DFT results

[PBEsol+D3(BJ)] ordered Ge0.5Si0.5O2 [P2_1, monoclinic], neutral V(Si) center, pure-element reservoirs, 24-atom supercell (remark: doubtful: it includes the strain energy of another functional's geometry): formation energy = 14.7 eV
[PBE] ZrGeO4 [P4/nbm], In substituting for Ge, 1 in 4 (remark: doubtful: it includes the strain energy of another functional's geometry): ΔE_sub = 2.2 eV
[PET-MAD-S 1.6 (machine-learned potential)] SrAg4As2 [R-3m], (10-11) surface, 7.9 Å film: surface energy γ = 1.0 J/m2
[PBEsol] SrCu2Ge2(100) surface [I4/mmm, tetragonal], thickness t = 6.3 Å: mean nearest-neighbour distance = 2.562 Å, slab thickness between the outermost nuclei = 4.528 Å, minimum distance between any two atoms = 2.381 Å
[vdW-DF2] Cu2Sb [P4/nmm], (100) surface, 5.9 Å film: work function Φ = 4.5 eV
[SevenNet-l3i5 (machine-learned potential)] L12 Pd3Fe [Pm-3m]: enthalpy of formation = -0.1 eV per atom [measured: formation enthalpy -63.99 kJ/mol (high-temperature direct synthesis calorimetry)]
[PBE] ordered PdGe0.5Si0.5(100) surface [P2_1, monoclinic], thickness t = 9.9 Å: mean density of states in a window of roughly ±0.2 eV centred on E_F = 0.349 states/eV per atom
[LAK] ZrTiN2 [P3m1], W substituting for Zr, 1 in 9 (remark: doubtful: it includes the strain energy of another functional's geometry): ΔE_sub = 2.9 eV